Simulation summary

Within PBEsol, rock-salt LiCl [Fm-3m] is found to have a polycrystalline shear modulus in the Voigt-Reuss-Hill approximation of 23.74 GPa, an aggregate Young's modulus Y (VRH) of 58.14 GPa, an elastic constant C11 of 63.60 GPa, an elastic constant C12 of 20.97 GPa and an elastic constant C44 of 25.51 GPa. In experiments on it, the shear modulus is 19.23 GPa (NaCl structure, polycrystal, 298 K, Voigt-Reuss-Hill average of single-crystal constants, from single-crystal elastic constants), the Young's modulus is 47.97 GPa (NaCl structure, polycrystal, 298 K, Voigt-Reuss-Hill average of single-crystal constants, from single-crystal elastic constants), the C11 is 49.4 GPa (rock-salt, single crystal, 298 K), the C12 is 22.8 GPa (rock-salt, single crystal, 298 K) and the C44 is 24.6 GPa (NaCl structure, single crystal, 298 K, adiabatic, ultrasonic).
MgZnO2 [P-6m2] (-2% biaxial strain in the (0001) plane) was studied in PBEsol+U, where its CBM effective mass equals 0.28 m_0.
Within PET-OMAD-S (machine-learned potential), L12 Pd₃Sn is found to have a formation enthalpy of -0.55 eV atom⁻¹.
Within LDA, TiSi₂C₃ [P3m1, no. 156] is found to have a directional harmonic mean hole mass ⟨1/m_h*⟩⁻¹ of 0.689 m_0.
Within rSCAN, zinc-blende BeSe is found to have a directional harmonic mean hole mass ⟨1/m_h*⟩⁻¹ of 0.368 m_0.
AuGa₂ [Fm3̄m, no. 225] (on the lattice of PtGa2) was studied in MACE-MPA-0 (machine-learned potential), where its bulk modulus B_0 equals 126 GPa.
ScAlN₂ [P4/nmm, no. 129] was studied in r²SCAN, where its density equals 4.143 g/cm3, its avg. NN distance r_NN equals 2.007 angstrom, its a-axis lattice constant equals 3.081 angstrom, its c equals 8.440 angstrom and its average Al-site bond length (6 nearest neighbors) equals 2.115 angstrom.
Within PBEsol, VWN [P4/nmm, no. 129] is found to have a calculated E_g of 0.00 eV.
cubic CsGeBr3 [Pm-3m] (on the lattice of CsCdBr3) was studied in PBEsol, where its CBM effective mass equals 0.09 m_0.
B₂NAs [P4̄m2, no. 115] (-3% uniaxial strain along [110]) was studied in r²SCAN, where its E_strained − E_unstrained equals 9.881 meV per atom and its stress along the uniaxial loading direction (positive for tension) equals -10.77 GPa.
α-Ti [P63/mmc] was studied in GFN1-xTB (tight binding), where its cell volume per atom equals 18.3 A^3/atom. Measurements on Ti (P63/mmc) find a volume of 17.66 Å³/atom (diffraction).
Within Stillinger-Weber (force field), CdZnS₂ [P4̄m2, no. 115] is found to have a cell volume per atom of 22.2 A^3/atom.
ZnAl₂O₄ spinel [Fd3̄m, no. 227] (at 3 GPa) was studied in PBEsol (remark: without LO-TO splitting), where its top zone-centre optical mode equals 769 cm-1. As measured, ZnAl2O4 (Fd-3m) at ambient pressure has a highest zone-centre phonon of 758 cm⁻¹ (single crystal, Raman).
Within PET-OMat-S (machine-learned potential), fluorite-type PtAl₂ is found to have a lowest q = 0 optical phonon frequency ν_opt (minus sign if imaginary) of 216.2 cm-1.
Within r²SCAN, LaAlSi [P6̄m2, no. 187] is found to have a phonon-limited basal-plane resistivity at 300 K of 32.81 μΩ cm, a phonon resistivity ρ_ph parallel to c at T = 300 K of 43.25 μΩ cm, an electron-phonon interaction constant lambda of 0.204 and an average distance an electron travels between collisions at 300 K of 13.68 nm.
Within PBEsol, OsAsS [P2₁/c, no. 14] (on the lattice of FeAsS) is found to have an avg. NN distance r_NN of 2.214 angstrom and an average Os-site bond length (7 nearest neighbors) of 2.345 angstrom.
Within PBEsol, ZrS [P4/nmm] is found to have an a-axis lattice constant of 3.579 angstrom, a c of 5.397 angstrom, a density of 5.922 g/cm3 and an avg. NN distance r_NN of 2.591 angstrom. In the lab, ZrS (P4/nmm) shows a = 3.55, c = 6.31 Å (diffraction).
Within LDA, RbLaSe₂ [R3̄m, no. 166] (on the lattice of RbLaS2) is found to have a calculated E_g^dir of 2.034 eV.
Within PBEsol, tetragonal Pt₂Si (-3% biaxial strain in the (001) plane) is found to have a strain perpendicular to the (001) plane of 3.834 %.
Within SevenNet-l3i5 (machine-learned potential), L12 YPt3 [Pm-3m] is found to have a cell volume per atom of 17.6 A^3/atom. In the lab, it shows a volume of 16.93 Å³/atom (diffraction).
Within PBEsol, hexagonal close-packed Y is found to have a phonon-limited basal-plane resistivity at 300 K of 70.56 μΩ cm, a phonon resistivity ρ_ph parallel to c at T = 300 K of 32.64 μΩ cm, an electron-phonon interaction constant lambda of 0.665 and an average distance an electron travels between collisions at 300 K of 2.175 nm. In the lab, it shows a resistivity of 72 μΩ cm (α, hcp, in the basal plane, 298 K), a resistivity of 35 μΩ cm (α, hcp, along c, 298 K) and an electron–phonon coupling constant of 0.3 (α).
AlNbC₂ [R3̄m, no. 166] was studied in PET-OMat-S (machine-learned potential), where its elastic constant C44 equals 88.33 GPa, its isotropic Poisson ratio (VRH) equals 0.266, its longitudinal wave speed c_L in a polycrystal equals 8.540 km s⁻¹, its aggregate shear-wave velocity V_S equals 4.823 km s⁻¹ and its Debye temperature Θ_D from the average sound velocity equals 725.4 K.
Within PET-OMat-S (machine-learned potential), CaC₂-I (+3% uniaxial strain along [110]) is found to have an E_strained − E_unstrained of 3.558 meV per atom and a stress along the uniaxial loading direction (positive for tension) of 2.286 GPa.
SrAg₅ [P6/mmm, no. 191] was studied in PBEsol, where its lowest q = 0 optical phonon frequency ν_opt (minus sign if imaginary) equals 50.37 cm-1.
TiNbN2 [P-6m2] was studied in r²SCAN, where its DOS within ~0.2 eV of E_F equals 0.600 states/eV per atom, its avg. Fermi velocity v_F equals 2.436 10⁵ m/s, its polycrystalline shear modulus in the Voigt-Reuss-Hill approximation equals 182.3 GPa, its aggregate Young's modulus Y (VRH) equals 454.6 GPa, its elastic constant C11 equals 555.4 GPa and its elastic constant C12 equals 183.6 GPa.
ScInN₂ [P4/mmm, no. 123] (+1.2% shear strain between [001] and [110]) was studied in PBEsol, where its bulk modulus B_0 equals 195 GPa.
Within PET-OMAD-S (machine-learned potential), HfPd₂Ga [Fm3̄m, no. 225] (remark: without LO-TO splitting) is found to have a top zone-centre optical mode of 149 cm-1.
Within PBEsol, Na₄HI₃ [Pm3̄m, no. 221] is found to have a CBM effective mass of 0.42 m_0.
half-Heusler ZrCoSb (on the lattice of ZrCoBi) was studied in PBEsol, where its magnetization M equals 0.00 μB per atom.
Within PBEsol, rock-salt NbC [Fm3̄m, no. 225] (at 5 GPa) is found to have an a-axis lattice constant of 4.428 angstrom, a density of 8.029 g/cm3, an avg. NN distance r_NN of 2.214 angstrom, a minimum first-shell distance around Nb of 2.214 angstrom, a longest Nb bond length in the first coordination shell of 2.214 angstrom and a ΔV/V_0 of -1.499 %. Measurements on NbC (cubic, Fm-3m) at ambient pressure find a density of 7.82 g/cm³ (theoretical (fully dense)). Measurements on NbC (rock salt, Fm-3m) at ambient pressure find a = 4.477 Å.
Within PBEsol, CaNi₂Si₂ [I4/mmm, no. 139] (on the lattice of LaNi2Si2) is found to have a DOS within ~0.2 eV of E_F of 0.585 states/eV per atom.
Li2CN2 [I4/mmm] (+2% uniaxial strain along [001]) was studied in r²SCAN, where its CBM effective mass equals 0.70 m_0.